DFT results

HSE predicts that tetragonal YSi2 has an atomic volume of 19.1 A^3/atom. Measurements on YSi2 (P6/mmm) find a volume of 17.71 Å³/atom (diffraction).
PET-OMAD-S (machine-learned potential) gives CdIn5 (space group P4/mmm, tetragonal) an atomic volume of 24.8 A^3/atom.
PBEsol+D3 predicts that AlPTeSe3 (space group P1, triclinic) has an atomic volume of 26.2 A^3/atom.
DFT-LDA predicts that ordered ZnSn0.5Si0.5As2 (space group I-4, tetragonal) has an atomic volume of 22.4 A^3/atom.